Simulation summary

TlAg3Se2 (C2/m), -2.4% biaxial strain in the (001) plane | PET-OMAD-S (machine-learned potential) | volume per atom: 22.2 Å^3/atom
NbHfPb2O6 (P4/mmm), (100) biaxial strain, ε = +0.75% | CHGNet 0.3.0 (machine-learned potential) | volume per atom: 14.3 Å^3/atom
B11 AgTi, -1.5% axial strain in the [100] direction | DFT-PBEsol | volume per atom: 16.5 Å^3/atom; vs measured: unstrained AgTi (P4/mmm): volume = 17.17 Å³/atom (diffraction)
Ge2Si (P3m1) | DFT (LDA) | volume per atom: 21.0 Å^3/atom
ordered Hf0.75Ti0.25N (Pm-3m), (001) biaxial strain, ε = +3% | DFT (r2SCAN) | volume per atom: 11.6 Å^3/atom
CuNaSe (P4/nmm), +2.4% axial strain in the [110] direction | PET-MAD-S 1.6 (machine-learned potential) | volume per atom: 18.7 Å^3/atom; vs measured: unstrained CuNaSe (P4/nmm): volume = 19.11 Å³/atom (diffraction)
AlBN2 (P-3m1) | rev-vdW-DF2 | volume per atom: 12.4 Å^3/atom
CdNi2O4 (Fd-3m), -1.5% biaxial strain in the (110) plane | SevenNet-0 (machine-learned potential) | volume per atom: 11.5 Å^3/atom
InAl2N3 (Cmc21), (001) biaxial strain, ε = -1.5% | MACE-MPA-0 (machine-learned potential) | volume per atom: 11.9 Å^3/atom
KPb2 (Fd-3m) | SevenNet-0 (machine-learned potential) | volume per atom: 37.0 Å^3/atom; vs measured: KPb2 (P63/mmc): volume = 34.44 Å³/atom (diffraction)
zinc-blende indium monophosphide (F-43m) | DFT (r2SCAN) | volume per atom: 25.7 Å^3/atom; vs measured: volume = 25.41 Å³/atom (diffraction)
gamma-CuTi | EAM (force field) | volume per atom: 14.8 Å^3/atom; vs measured: volume = 14.22 Å³/atom (diffraction)
CdSr (R-3m) | optB88-vdW (remark: doubtful: it relaxed to a cell whose proportions differ from the given one's by over 8%) | volume per atom: 39.0 Å^3/atom; vs measured: CdSr (Pm-3m): volume = 32.07 Å³/atom (diffraction)
Sn3Si (P3m1) | RPBE | volume per atom: 33.0 Å^3/atom
cubic potassium cadmium trifluoride (Pm-3m) | PBEsol+D3(BJ) | volume per atom: 16.5 Å^3/atom; vs measured: KCdF3 (Pnma): volume = 16.13 Å³/atom (diffraction)
Cs2AuBiBr6 (P4/mmm), at 4 GPa | DFT-PBEsol | volume per atom: 31.9 Å^3/atom